Computed values

ordered PbSe₀.₇₅S₀.₂₅ in Pm-3m, No. 221 by DFT (PBE) → bulk elastic modulus 48 GPa
MoS₄Zr in P-6m2, No. 187, Br-for-S substitution (Br_S) (next to 3 Mo), site fraction 1/16 by PBE+D3(BJ) → substitution energy 0.74 eV
LaYO₃ (lanthanum yttrium oxide) in P3m1, No. 156, neutral O vacancy (V_O) (4-fold site), 30-site supercell, all Δμ = 0 relative to the elemental phases by DFT (PBE) (remark: doubtful: it includes the strain energy of another functional's geometry) → formation enthalpy 6.64 eV
In₆N₅P in P3m1, No. 156, neutral N vacancy (V_N) (site 4 of 5), 36-atom simulation cell by DFT (r2SCAN) → average DOS within approximately ±0.4 eV of the Fermi level 0.121 states/eV per atom
WC-type molybdenum phosphide by DFT (PBE) → average volume per atom 14.6 A^3/atom [observed: volume 14.35 Å³/atom (diffraction)]
ordered AlP₀.₆As₀.₄ in R3m, No. 160, (11-20) facet, 7.9 Å thick layer by DFT (PBEsol) → surface energy 0.88 J m-2
Al₂As₂GaP in P3m1, No. 156, (11-20) facet, 7.9 Å thick layer by PBE0@PBE → calculated lowest direct band-gap energy E_dir 2.771 eV
Ruddlesden-Popper FeO₄Sr₂, (001) facet, 18.7 Å thick layer by DFT (PBE) → calculated band gap E_g 0.00 eV
AgZn₇ in P-6m2, No. 187 by PET-OMAD-S (machine-learned potential) → Debye temperature from elastic wave velocities 298.1 K
AsPtSr in P6₃/mmc, No. 194, (11-20) facet, 10.7 Å thick layer by PW91 → average DOS within approximately ±0.4 eV of the Fermi level 0.607 states/eV per atom
AgAl₃ in Pm-3m, No. 221, (111) facet, 4.7 Å thick layer by WC (remark: doubtful: it includes the strain energy of another functional's geometry) → surface energy 0.84 J m-2
FeCoB in Fmmm, (110) surface, 5.3 Å film by DFT (PBEsol) → average DOS within approximately ±0.2 eV of the Fermi level 0.869 states/eV per atom, spin polarisation near the Fermi level -46.28 %, largest local magnetic moment (spin contribution) 2.595 Bohr magnetons
GeSc₂SeTe₃ in Imm2, No. 44, (100) facet, 5.8 Å thick layer by DFT (PBE) → electron affinity (EA) 4.07 eV
Hf2Ta3C5 in C2/m, neutral H interstitial, 30-atom cell, from the pure elements by DFT (PBE) → formation enthalpy 1.21 eV
KGaF₄ (potassium tetrafluorogallate) in I-4m2, No. 119, (100) facet, 14.9 Å thick layer by DFT (PBEsol) → distance between the top and bottom atomic planes of the slab 13.86 Å
cubic boron nitride, (110) facet, 9.0 Å thick layer by MACE-MPA-0 (machine-learned potential) → surface energy 2.88 J m-2
AlF₇Na₂Ni weberite by optB88-vdW → largest local magnetic moment (spin contribution) 1.695 Bohr magnetons [observed: AlF7Na2Ni (phase not stated): ordered moment 1.1 μB (for Ni, 4.2 K, neutron diffraction)]
hexagonal Gd2O3 in P-3m1, (0001) surface, 11.5 Å film by DFT (r2SCAN) → calculated band gap E_g 4.23 eV [observed: bulk Gd2O3 (Ia-3): band gap 5.6 eV]
MnP (manganese phosphide), (100) film, ~8 Å thick, outermost P replaced by Te by DFT (PBEsol) → average distance from each atom to its closest neighbor 2.337 Å, thickness between the outermost atoms 8.793 Å, distance from a substituent to the closest unsubstituted atom of the slab 2.684 Å
CHf₂NTi₂ in Cmmm, No. 65 by SevenNet-l3i5 (machine-learned potential) (remark: without LO-TO splitting) → maximum zone-center phonon frequency (no LO-TO splitting) 523 1/cm
Ga₂Li₃ in R-3m, No. 166, (0001) facet, 18.4 Å thick layer by DFT (PBEsol) → surface energy 1.90 J m-2
MoReS₃Se in Pm, No. 6, sheet, 2-layer stack by rSCAN (remark: doubtful) → WF 4.72 eV
CN₃Nb₂Ta₂ in P3m1, No. 156, (11-20) facet, 4.5 Å thick layer by DFT (PBE) → average DOS within approximately ±0.2 eV of the Fermi level 0.844 states/eV per atom
Al₂As₆Ga₃Sc in P31m, No. 157 by hybrid DFT (HSE06) → calculated largest spacing between adjacent energy levels near the Fermi level 1.686 eV, calculated energy gap between occupied and unoccupied states 1.686 eV